1. B32 lithium aluminide: r2SCAN theoretical density 1.77 g/cm^3, signed distance to the hull of all other phases (positive above) -16 meV per atom, E_coh 2.78 eV per atom, electronic density of states at the Fermi level N(EF) 0.16 per eV per atom; vs experiment: density = 1.725 g/cm³ (δ, cubic)
2. NaLiTe (No. 62): HSE06+D3 mean atomic volume 22.0 Å3/atom; vs experiment: volume = 25.07 Å³/atom (diffraction)
3. TaRuP (No. 62), (112) surface: r2SCAN surface energy σ 2.12 J m-2
4. YTaN2 (No. 166): r2SCAN theoretical density 10.17 g/cm^3, signed distance to the hull of all other phases (positive above) 110 meV per atom, E_coh 6.96 eV per atom, electronic density of states at the Fermi level N(EF) 0.32 per eV per atom
5. β′-NbRu, (101) surface: r2SCAN electron work function 4.31 eV
6. Pr4Cu3Bi8 (No. 111), (001) surface: r2SCAN (remark: perhaps lowered by a distortion) surface energy σ 0.70 J m-2
7. YSb3S6 (No. 11), (10-2) surface: r²SCAN+rVV10 surface energy σ 0.30 J m-2
8. Co4Pd5 (No. 139), (100) surface: r2SCAN surface energy σ 1.82 J m-2